Calculations on tetragonal Rb2TeBr4 (space group I4/mmm, tetragonal) (on the lattice of Rb2SeBr4) with HLE17 yield a calculated direct band gap of 2.206 eV.
With DD-RSH-CAM, we obtain for KIBr2 (space group P63/mmc) a calculated direct band gap of 4.517 eV.
With LDA, we obtain for monoclinic Cu2GeSTeSe (space group P21, monoclinic) (remark: doubtful: the gap is so narrow that the bands may be crossed or inverted) a calculated direct band gap of 0.162 eV.
With rev-vdW-DF2, we obtain for Mg2Pb3S3Se2 (space group R-3m) (-2% biaxial strain in the (10-10) plane) a calculated direct band gap of 0.735 eV.
With optB88-vdW, we obtain for monoclinic Sn2AgBr5 (space group C2/c, monoclinic) a calculated direct band gap of 2.379 eV.
Calculations on orthorhombic AlGa4P4As (space group Imm2, orthorhombic) (-0.8% biaxial strain in the (010) plane) with DD-r2SCANH yield a calculated direct band gap of 2.206 eV.
With evGW0@r2SCAN, we obtain for alpha-SnS (space group Pnma) (+3% biaxial strain in the (100) plane) (remark: doubtful: the result may owe much to the strain of another method's geometry) a calculated direct band gap of 1.895 eV. Measurements on unstrained SnS (alpha-SnS, orthorhombic Pnma) find a smallest direct gap of 1.3 eV (single crystal, 300 K, spectroscopic ellipsometry).
With TASK, we obtain for monoclinic AuRbO2 (space group C2/m, monoclinic) a calculated direct band gap of 2.137 eV.
Calculations on Cs2PdH4 (space group P42/mnm) (+2.4% uniaxial strain along [001]) with PBEsol yield a calculated direct band gap of 2.958 eV.
With HSE06, we obtain for orthorhombic Y2La2O4TeSe (space group Amm2, orthorhombic) (+1% biaxial strain in the (001) plane) a calculated direct band gap of 2.945 eV.
With LDA, we obtain for hexagonal ScRbTe2 (space group P63/mmc, hexagonal) a calculated direct band gap of 1.198 eV.
Calculations on monoclinic Cu2B2S3Se (space group C2, monoclinic) (+2% biaxial strain in the (001) plane, other dimensions held) with DD-RSH-CAM yield a calculated direct band gap of 3.031 eV.
With HSE06, we obtain for tetragonal zircon bismuth orthovanadate (space group I41/amd, tetragonal) (+1.5% biaxial strain in the (001) plane) a calculated direct band gap of 4.037 eV, a total energy per atom referenced to zero strain of 3.466 meV per atom and a mean in-plane stress σ_∥ (positive = tensile) of 2.493 GPa.
With HSE06, we obtain for tetragonal CdRbP (space group P4/nmm, tetragonal) (on the lattice of RbZnP) a calculated direct band gap of 1.362 eV.
With LDA, we obtain for rhombohedral Al4InP4Sb (space group R3m, rhombohedral) a calculated direct band gap of 0.751 eV.
Calculations on rhombohedral Mo2SSeTe2 (space group R3m, rhombohedral) (+2.4% biaxial strain in the (0001) plane) with TASK yield a calculated direct band gap of 0.825 eV.
With optB86b-vdW, we obtain for ZnInAsSe (space group R3m) (remark: doubtful: the gap is so narrow that the bands may be crossed or inverted) a calculated direct band gap of 0.053 eV.
Calculations on K3Na6As2P (space group Immm) (+3% biaxial strain in the (010) plane, other dimensions held) with HSE06 yield a calculated direct band gap of 1.030 eV, a total energy per atom referenced to zero strain of 7.110 meV per atom and a mean in-plane stress σ_∥ (positive = tensile) of 1.446 GPa.
Calculations on monoclinic Cd6SeSTe4 (space group C2, monoclinic) with HSE06 yield a calculated direct band gap of 0.926 eV.
With r2SCANh, we obtain for InN (space group F-43m) (at 7.5 GPa) a calculated direct band gap of 0.637 eV. As measured, InN (zincblende, F-43m) at ambient pressure has a band gap of 0.61 eV (direct).
Calculations on hafnon (hafnium orthosilicate) (+1.5% uniaxial strain along [001], other dimensions held) with SCAN+rVV10 yield a calculated direct band gap of 6.355 eV.
Calculations on monoclinic K3CsFr2Cl6 (space group C2/m, monoclinic) (on the lattice of Fr2CsK3Br6) with PBEsol yield a calculated direct band gap of 4.367 eV.
With M06, we obtain for rhombohedral AuNaF6 (space group R-3m, rhombohedral) (at 1.5 GPa) a calculated direct band gap of 5.566 eV.
With HSE06, we obtain for Be2Zn3S2Se3 (space group R3m) a calculated direct band gap of 3.205 eV.
With TASK, we obtain for tetragonal Al2GaAs2Sb (space group I-4m2, tetragonal) (+0.75% uniaxial strain along [100]) a calculated direct band gap of 1.910 eV.
With DD-RSH-CAM, we obtain for monoclinic In2Y2Se5S (space group Cm, monoclinic) (-4.5% uniaxial strain along [001]) a calculated direct band gap of 1.479 eV.
With HSE06, we obtain for orthorhombic Ga2B3P5 (space group Imm2, orthorhombic) a calculated direct band gap of 0.906 eV.
With vdW-DF3-opt2, we obtain for LiZrPtIn (space group F-43m) (+2% biaxial strain in the (001) plane, other dimensions held) a calculated direct band gap of 1.405 eV.
Calculations on monoclinic Al2GaN2P (space group Cm, monoclinic) with r2SCAN yield a calculated direct band gap of 0.489 eV.
Calculations on Pb2CdSnTe4 (space group R3m) with HSE06 yield a calculated direct band gap of 0.875 eV.
Calculations on tetragonal Ba2OTe (space group P4/nmm, tetragonal) (on the lattice of Sr2OTe) with SCAN yield a calculated direct band gap of 1.817 eV. When unstrained Ba2OTe (P4/nmm) is measured, the optical gap is 3.0 eV (approximate value).
With DD-r2SCANH+SOC, we obtain for Cs2LiInCl6 (space group P-3m1) (-0.75% uniaxial strain along [1-100]) a calculated direct band gap of 7.156 eV.